Experimentally, TiAg (P4/nmm) has a formation enthalpy of -3.199 kJ/mol, or -0.01658 eV/atom (powder, direct synthesis calorimetry). When TiAg in Pmma, #51 is calculated with rMS-RPBEl, the ΔE_f is -0.03 eV/atom.
When RbNaCd2P2 in P4mm is calculated with optB88-vdW, the ΔE_f is -0.34 eV/atom.
When ZrTi2NbGe2 in P4mm, #99 is calculated with r2SCAN, the ΔE_f is -0.68 eV/atom.
When Na2LiAg2AuC6 in C2, #5 is calculated with PET-OMat-S+D3(BJ) (machine-learned potential), the ΔE_f is 0.41 eV/atom.
When AgCu2AsTe4 in I-42m, #121 is calculated with r2SCAN, the ΔE_f is -0.05 eV/atom.
When AlIn3P3Sb in Pm is calculated with rSCAN (remark: doubtful: it includes the strain energy of another functional's geometry), the ΔE_f is -0.38 eV/atom.
We ran r2SCAN on Cs2SI2Cl2Br2 in Fmmm and found that its ΔE_f is -1.10 eV/atom.
When AgTl2AlF6 in Fm-3m, #225 is calculated with r2SCAN, the ΔE_f is -2.60 eV/atom.
We ran HSE06 on CsAg2ScP2O8 in P-3m1, #164 and found that its ΔE_f is -2.17 eV/atom.
When Hg3Zn2Al in Cmmm, #65 is calculated with r2SCAN, the ΔE_f is 0.20 eV/atom.
When Sc2AsTe in R-3m, #166 is calculated with r2SCAN+SOC, the ΔE_f is -1.53 eV/atom.
We ran HSE06 on LaY4 in I4/m, #87 (remark: doubtful: it includes the strain energy of another functional's geometry) and found that its ΔE_f is 0.06 eV/atom.
We ran LDA on ZrNi4Cu in F-43m, #216 and found that its ΔE_f is -0.40 eV/atom.
When MoSbAs in Cmc21, #36 is calculated with PET-MAD-S 1.6 (machine-learned potential), the ΔE_f is -0.04 eV/atom.
We ran HSE06 on NaVTe3 in C2221 (remark: doubtful: it relaxed to a cell whose proportions differ from the given one's by over 8%) and found that its ΔE_f is -0.44 eV/atom.
We ran RPA@PBEsol on L21 MnRu2Sb (remark: doubtful: it includes the strain energy of another functional's geometry) and found that its ΔE_f is -0.22 eV/atom.
When HgZnSn2Bi4 in I-4 is calculated with HSE06, the ΔE_f is 0.06 eV/atom.
We ran vdW-DF-cx on TiWAu in P-3m1 and found that its ΔE_f is -0.08 eV/atom.
We ran HSE06 on Rb4HgP2 in R-3m, #166 and found that its ΔE_f is -0.39 eV/atom.
We ran LDA on YCu3Ga2 in Cmmm, #65 (remark: doubtful: it includes the strain energy of another functional's geometry) and found that its ΔE_f is -0.41 eV/atom.
We ran rMS-RPBEl on MgBeSi2As4 in I-4 and found that its ΔE_f is -0.25 eV/atom.
When BaSrZnAg in F-43m, #216 is calculated with PET-OMat-S (machine-learned potential), the ΔE_f is -0.21 eV/atom.
We ran LDA on BaAg2S2 in P-3m1, #164 (remark: doubtful: it includes the strain energy of another functional's geometry) and found that its ΔE_f is -0.96 eV/atom.
We ran PET-OMat-S+D3(BJ) (machine-learned potential) on SrCdSSe in R3m, #160 and found that its ΔE_f is -1.35 eV/atom.
We ran HSE06 on V3Cu4 in P6/mmm, #191 and found that its ΔE_f is 0.25 eV/atom.
When Zr2Ta3Nb3O12 in P1 is calculated with BLYP (remark: doubtful: it includes the strain energy of another functional's geometry), the ΔE_f is -2.76 eV/atom.
We ran PBEsol+SOC on Ca2ThS4 in Cmmm, #65 (remark: doubtful: it includes the strain energy of another functional's geometry) and found that its ΔE_f is -2.01 eV/atom.
When TiSnO4 in I-4m2 is calculated with AM05, the ΔE_f is -2.24 eV/atom.
We ran r2SCAN+rVV10 on Lu2HfO5 in Cmcm, #63 (remark: doubtful: it includes the strain energy of another functional's geometry) and found that its ΔE_f is -3.87 eV/atom.
When Cu2HgSiSe2Te2 in Fmm2, #42 is calculated with r2SCAN+rVV10 (remark: doubtful: it includes the strain energy of another functional's geometry), the ΔE_f is -0.22 eV/atom.
When WMo2Pt in P4/mmm, #123 is calculated with r2SCAN, the ΔE_f is -0.04 eV/atom.
When LaPt2Sn in R-3m, #166 is calculated with HSE06 (remark: doubtful: it includes the strain energy of another functional's geometry), the ΔE_f is -1.06 eV/atom.